formula & symmetry & system & functional & remark & result & lab value \\
\hline
Mg4ZnSeTe4 & Cm & - & DFT (PBEsol) & - & G_H 13.88 GPa; Hill-averaged Young's modulus 37.37 GPa; Hill-averaged Poisson ratio 0.346; longitudinal wave speed c_L in a polycrystal 3.808 km s⁻¹; isotropic aggregate V_S 1.847 km s⁻¹ & - \\
Ba2IrCuO6 & I4/m & - & MACE-MPA-0 (machine-learned potential) & - & G_H 28.15 GPa; Hill-averaged Young's modulus 75.48 GPa; single-crystal elastic constant C11 187.4 GPa; single-crystal elastic constant C12 66.61 GPa; single-crystal elastic constant C13 70.23 GPa; single-crystal elastic constant C33 63.97 GPa & - \\
AuZn5 & P4/mmm & - & PET-MAD-S 1.6 (machine-learned potential) & - & G_H 7.29 GPa; Hill-averaged Young's modulus 21.25 GPa; total energy with respect to the Cmmm structure 52.13 meV atom⁻¹; Hill-averaged Poisson ratio 0.457 & - \\
Ir5Ni7 & P3m1 & - & SevenNet-0 (machine-learned potential) & - & G_H 71.65 GPa; Hill-averaged Young's modulus 197.2 GPa; single-crystal elastic constant C11 396.1 GPa; single-crystal elastic constant C12 261.4 GPa; single-crystal elastic constant C13 175.8 GPa; single-crystal elastic constant C33 376.2 GPa & - \\
Na3TaSe4 & I-42m & - & DFT (PBEsol) & - & G_H 3.71 GPa; Hill-averaged Young's modulus 10.48 GPa; single-crystal elastic constant C11 26.79 GPa; single-crystal elastic constant C12 17.50 GPa; single-crystal elastic constant C13 17.40 GPa & - \\
PbGe2Se2Te & P3m1 & - & MACE-MPA-0 (machine-learned potential) & - & G_H 8.94 GPa; Hill-averaged Young's modulus 24.48 GPa; single-crystal elastic constant C11 67.19 GPa; single-crystal elastic constant C12 23.46 GPa; single-crystal elastic constant C13 22.68 GPa; single-crystal elastic constant C33 30.92 GPa & - \\
HfSnPt2S8 & C2/m & - & PET-OMat-S (machine-learned potential) & - & G_H 26.83 GPa; Hill-averaged Young's modulus 66.39 GPa; Hill-averaged Poisson ratio 0.237; longitudinal wave speed c_L in a polycrystal 3.638 km s⁻¹; isotropic aggregate V_S 2.135 km s⁻¹; Debye temperature from elastic wave velocities 250.8 K & - \\
ordered Hf0.5Ti1.5CSe & P3m1 & - & PET-OMat-S (machine-learned potential) & - & G_H 111.8 GPa; Hill-averaged Young's modulus 270.2 GPa; single-crystal elastic constant C11 292.9 GPa; single-crystal elastic constant C12 74.41 GPa; single-crystal elastic constant C13 91.93 GPa; single-crystal elastic constant C33 290.4 GPa & - \\
TaOsP & Pnma & - & PET-MAD-S 1.6 (machine-learned potential) & - & G_H 101.5 GPa; Hill-averaged Young's modulus 267.8 GPa; Hill-averaged Poisson ratio 0.320; longitudinal wave speed c_L in a polycrystal 4.952 km s⁻¹; isotropic aggregate V_S 2.549 km s⁻¹; Debye temperature from elastic wave velocities 350.5 K & - \\
Mn5Fe2Ni7 & P4/mmm & - & SevenNet-l3i5 (machine-learned potential) & doubtful: the cell is unstable against strain in DFT & G_H 53.95 GPa; Hill-averaged Young's modulus 147.6 GPa; single-crystal elastic constant C11 203.1 GPa; single-crystal elastic constant C12 180.3 GPa; single-crystal elastic constant C13 170.2 GPa; single-crystal elastic constant C33 222.7 GPa & - \\
SnBrI & Pnma & - & r2SCAN+rVV10 & - & G_H 9.41 GPa; Hill-averaged Young's modulus 23.41 GPa; Hill-averaged Poisson ratio 0.244 & - \\
ordered ZnS0.8Te0.2 & I-4 & - & SevenNet-0 (machine-learned potential) & - & G_H 21.93 GPa; Hill-averaged Young's modulus 58.75 GPa; single-crystal elastic constant C11 85.39 GPa; single-crystal elastic constant C12 45.93 GPa; single-crystal elastic constant C13 51.89 GPa; single-crystal elastic constant C33 78.94 GPa & - \\
ordered MgCd0.25Hg0.75LaIn & P-43m & keeping the Mg4La4Zn3CdIn4 lattice & PET-OMat-S (machine-learned potential) & - & G_H 20.75 GPa; Hill-averaged Young's modulus 55.96 GPa; single-crystal elastic constant C11 82.58 GPa; single-crystal elastic constant C12 50.85 GPa; single-crystal elastic constant C44 24.84 GPa; Hill-averaged Poisson ratio 0.348 & - \\
rock-salt ZrN & Fm-3m & - & CHGNet 0.3.0 (machine-learned potential) & - & G_H 48.02 GPa; Hill-averaged Young's modulus 134.3 GPa; single-crystal elastic constant C11 289.8 GPa; single-crystal elastic constant C12 185.0 GPa; single-crystal elastic constant C44 45.29 GPa; Hill-averaged Poisson ratio 0.398 & shear modulus = 157 GPa (cubic rocksalt), Young's modulus = 510 GPa (fcc), C11 = 471 GPa (rock salt), C12 = 88 GPa (rock salt), C44 = 138 GPa (295 K, neutron scattering), Poisson's ratio = 0.25 \\
Ni9AlSn2 & I4/mmm & I4/mmm atomic arrangement with 67% mixed pairs & PET-OMat-S (machine-learned potential) & - & G_H 77.55 GPa; Hill-averaged Young's modulus 201.7 GPa; frequency of the highest optical mode at Γ in the computed cell 297.2 cm⁻¹; configurational energy (P4/mmm ordering taken as zero) 9.403 meV atom⁻¹; Hill-averaged Poisson ratio 0.300; longitudinal wave speed c_L in a polycrystal 5.536 km s⁻¹ & - \\
InBiSb2S3Te3 & Cm & Cm atomic arrangement with 100% mixed pairs & SevenNet-0+D3(BJ) (machine-learned potential) & - & G_H 10.55 GPa; Hill-averaged Young's modulus 28.48 GPa; frequency of the highest optical mode at Γ in the computed cell 243.4 cm⁻¹; configurational energy (Pm ordering taken as zero) -0.112 meV atom⁻¹; Hill-averaged Poisson ratio 0.350 & - \\
Sn2Cd3Se2Te3 & C2/m & - & PET-OMAD-S (machine-learned potential) & - & G_H 24.43 GPa; Hill-averaged Young's modulus 63.23 GPa; Hill-averaged Poisson ratio 0.294; longitudinal wave speed c_L in a polycrystal 3.467 km s⁻¹; isotropic aggregate V_S 1.873 km s⁻¹; Debye temperature from elastic wave velocities 208.5 K & - \\
Ba4Cu & Fdd2 & - & MACE-MPA-0 (machine-learned potential) & - & G_H 5.76 GPa; Hill-averaged Young's modulus 14.37 GPa; Hill-averaged Poisson ratio 0.248; longitudinal wave speed c_L in a polycrystal 2.147 km s⁻¹; isotropic aggregate V_S 1.244 km s⁻¹; Debye temperature from elastic wave velocities 108.3 K & - \\
Sc2Co3Si & P63/mmc & - & DFT (PBEsol) & - & G_H 86.97 GPa; Hill-averaged Young's modulus 223.1 GPa; single-crystal elastic constant C11 316.2 GPa; single-crystal elastic constant C12 90.07 GPa; single-crystal elastic constant C13 107.6 GPa; single-crystal elastic constant C33 296.3 GPa & - \\
Cs2Ag2ZrSe4 & C2 & - & PET-MAD-S 1.6+D3(BJ) (machine-learned potential) & - & G_H 11.43 GPa; Hill-averaged Young's modulus 29.45 GPa; frequency of the highest optical mode at Γ in the computed cell 294.1 cm⁻¹; energy relative to the C222 ordering with 100% unlike pairs 114.7 meV atom⁻¹; Hill-averaged Poisson ratio 0.288; longitudinal wave speed c_L in a polycrystal 2.700 km s⁻¹ & - \\
Tl3VO4 & Imm2 & - & DFT (PBEsol) & - & G_H 10.88 GPa; Hill-averaged Young's modulus 28.68 GPa; Hill-averaged Poisson ratio 0.318; longitudinal wave speed c_L in a polycrystal 2.269 km s⁻¹; isotropic aggregate V_S 1.171 km s⁻¹ & - \\
Pt2Cu3Ag2 & R3m & - & EAM (force field) & - & G_H 45.16 GPa; Hill-averaged Young's modulus 123.2 GPa; single-crystal elastic constant C11 242.4 GPa; single-crystal elastic constant C12 129.6 GPa; single-crystal elastic constant C13 98.34 GPa; single-crystal elastic constant C33 223.5 GPa & - \\
CaY3In8 & R3m & - & PET-OMAD-S (machine-learned potential) & - & G_H 32.07 GPa; Hill-averaged Young's modulus 81.38 GPa; single-crystal elastic constant C11 100.9 GPa; single-crystal elastic constant C12 37.16 GPa; single-crystal elastic constant C13 37.93 GPa; single-crystal elastic constant C33 100.3 GPa & - \\
NbMoGa6 & P4/mmm & - & MACE-MPA-0 (machine-learned potential) & - & G_H 70.53 GPa; Hill-averaged Young's modulus 181.1 GPa; single-crystal elastic constant C11 227.0 GPa; single-crystal elastic constant C12 163.4 GPa; single-crystal elastic constant C13 65.39 GPa; single-crystal elastic constant C33 228.6 GPa & - \\